molybdenum osmium silicide (MoOsSi) [Pnma] (non-spin-polarized) was studied in GGA-PBE, where its volume equals 14.4 Å³ per atom.

LiBO2 [Cmc21] was studied in HSE06, where its calculated least direct gap equals 6.99 eV and its density equals 2.14 g/cm³. Experiment gives LiBO2 (P21/c) an optical gap of 7.56 eV (vacuum-UV transmission cutoff) and a density of 2.18 g/cm³.

Within GGA-PBE, Er3O4I [Cmcm] is found to have a density of 8.20 g/cm³ and an energy above competing phases of 26 meV/atom.

GeICl2 [C2/m] was studied in rev-vdW-DF2, where its formation energy equals -0.72 eV per atom.

silver mercury tin sulfide (Ag2HgSnS4) [I-4] was studied in GGA-PBE, where its formation energy equals -0.24 eV per atom.

intermetallic SrAg2Sn2 [P4/nmm] was studied in r²SCAN, where its volume equals 25.5 Å³ per atom. In the lab, SrAg2Sn2 (I4/mmm) shows a volume of 25.58 Å³/atom (diffraction).

Within HSE06, manganese fluoride (MnF3) [C2/c] is found to have a net magnetic moment of 0.00 μB per atom.

europium rhenium boride (EuRe4B4) [P42212] was studied in GGA-PBE, where its formation energy equals -0.31 eV per atom.